1. monoclinic C11H7N (space group P2_1), +2.25% biaxial strain in the (001) plane: r2SCAN+D3(BJ) hole conductivity effective mass (directional harmonic mean) 2.955 mₑ
2. monoclinic Bi4CsTe6 (space group C2/m), -1% biaxial strain in the (100) plane: HSEsol calculated energy gap 0.72 eV; vs lab value: unstrained Bi4CsTe6 (C2/m): band gap = 0.08 eV (approximate)
3. tetragonal GaTlCs2Cl6 (space group P4/mmm): PET-OMAD-S (machine-learned potential) lowest zone-centre optic mode frequency (negative when imaginary) -120.9 cm⁻¹
4. TiRh4Zn2Ge (space group P4/mmm), P4/mmm order with 33% unlike pairs: hybrid DFT (HSE06) (remark: doubtful: it includes the strain energy of another functional's geometry) total energy with respect to the P4/mmm configuration with 100% unlike-atom pairs -25.98 meV atom⁻¹
5. Ru2RhAl4 (space group R-3m): DFT (r2SCAN) mean atomic volume 14.7 A^3/atom
6. trigonal CrLiTe2 (space group P-3m1), spins 120° spiral: hybrid DFT (HSE06) largest atomic spin magnetic moment 3.328 μB, ΔE relative to the FM-initialised state -7.816 meV per Cr atom; vs lab value: CrLiTe2 (P-3m1): ordered moment = 3.09 μB (for Cr, 1.8 K, neutron powder diffraction)
7. rhombohedral ordered Na0.8Li0.2I (space group R-3m): hybrid DFT (HSE06) mean atomic volume 32.7 A^3/atom
8. trigonal Cd2TaTi3C2 (space group P3m1), on the lattice of Ti3TaIn2C2: PBEsol+DMFT largest screened d-shell local moment in the paramagnetic phase 0.104 μB, largest unscreened (instantaneous) d-shell local moment 1.579 μB, effective mass enhancement 1.098
9. monoclinic C12H6Se6 (space group C2/c), at 6 GPa: BEEF-vdW mean atomic volume 12.4 A^3/atom; vs lab value: C12H6Se6 (C2/c) at ambient pressure: volume = 16.01 Å³/atom (295 K, diffraction)
10. cubic perovskite TiLaO3: DFT-PBEsol ΔEf -3.31 eV atom⁻¹
11. tetragonal In2AgMnTe4 (space group I-42m): hybrid DFT (HSE06) ΔEf -0.41 eV atom⁻¹
12. VMoPt8 (space group P4/m): SevenNet-0 (machine-learned potential) ΔEf -0.35 eV atom⁻¹
13. tetragonal Pb2ZnTi (space group P4/mmm): hybrid DFT (HSE06) (remark: doubtful) mean carrier speed at the Fermi energy 5.575 10⁵ m/s
14. cubic Ni3Ti (space group Fm-3m): DFT (LDA) ΔEf -0.34 eV atom⁻¹; vs lab value: Ni3Ti (P63/mmc): formation enthalpy = -138.8 kJ/mol, or -0.35964 eV/atom (298 K)
15. hexagonal TaV5 (space group P-62m): DFT-PBEsol ΔEf 0.30 eV atom⁻¹
16. trigonal In2Te3 (space group P3m1): r2SCAN+D3(BJ) density 5.534 g/cm3, mean nearest-neighbor separation 2.783 angstrom, length of lattice vector a 4.475 angstrom, c 10.60 angstrom, minimum nearest-neighbour distance for In 2.627 angstrom; vs lab value: In2Te3 (F-43m): density = 5.8 g/cm³
17. monoclinic AgNa5As2S8 (space group Pm): DFT-PBEsol mean atomic volume 25.4 A^3/atom
18. monoclinic MnGe3SSe3 (space group Cm): DFT (r2SCAN) (remark: not the ground state) lowest zone-centre optic mode frequency (negative when imaginary) -58.67 cm⁻¹
19. CaMnF6 (space group P312): DFT-PBEsol polycrystalline shear modulus in the Voigt-Reuss-Hill approximation 19.18 GPa, VRH Young's modulus 50.30 GPa, elastic modulus C11 56.79 GPa, elastic modulus C12 28.91 GPa, elastic modulus C13 38.57 GPa, elastic modulus C33 91.70 GPa
20. monoclinic InIrBa2O6 (space group C2/m): MACE-MPA-0 (machine-learned potential) mean atomic volume 14.5 A^3/atom; vs lab value: InIrBa2O6 (P-3m1): volume = 14.56 Å³/atom (diffraction)
21. TiCo4Al3 (space group I4/mmm), at 9 GPa: PBEsol+DMFT largest screened d-shell local moment in the paramagnetic phase 0.225 μB, largest unscreened (instantaneous) d-shell local moment 1.581 μB, effective mass enhancement 1.451
22. monoclinic Ti3PbO7 (space group P2_1/m), -1.5% uniaxial strain along [010]: hybrid DFT (HSE06) calculated smallest valence-to-conduction band gap at the same k-point 3.593 eV
23. rhombohedral HfOBr2 (space group R3m), at 0.5 GPa: r2SCAN+D3(BJ) mean atomic volume 20.1 A^3/atom
24. tetragonal PbGaNi2Fe4 (space group P-4m2): DFT (r2SCAN) (remark: doubtful: it includes the strain energy of another functional's geometry) ΔEf 0.09 eV atom⁻¹
25. La4Co4AlGa (space group C2): DFT (r2SCAN) mean atomic volume 20.3 A^3/atom
26. tetragonal Mo4V3 (space group I4/mmm), +1.5% biaxial strain in the (110) plane: DFT-PBEsol electronic DOS in a window of about ±0.2 eV centered on the Fermi energy 0.622 states/eV per atom, strain energy per atom 6.875 meV atom⁻¹, average in-plane stress (σxx + σyy)/2 (tensile > 0) 4.964 GPa
27. HfNb2MoC4 (space group C2/m), +0.75% uniaxial strain along [001]: hybrid DFT (HSE06) electronic DOS in a window of about ±0.2 eV centered on the Fermi energy 0.302 states/eV per atom
28. cubic Rh3CoTa12 (space group Fm-3): PET-OMat-S (machine-learned potential) (remark: without LO-TO splitting) ω_max(Γ) 249 cm⁻¹
29. triclinic CH3N3O2S (space group P-1): HSE06+D3 mean atomic volume 11.4 A^3/atom; vs lab value: volume = 11.45 Å³/atom (120 K, diffraction)
30. In5Ga3Se7S (space group P3m1), +2.4% biaxial strain in the (0001) plane, other dimensions held: PBEsol+D3(BJ) calculated energy gap 0.29 eV
31. monoclinic TaLuSe4 (space group P2/c): PET-OMat-S (machine-learned potential) mean atomic volume 24.8 A^3/atom
32. monoclinic InSn4AuSb4 (space group P2), -1.5% uniaxial strain along [001]: OFR2 (remark: doubtful) electronic DOS in a window of about ±0.2 eV centered on the Fermi energy 0.494 states/eV per atom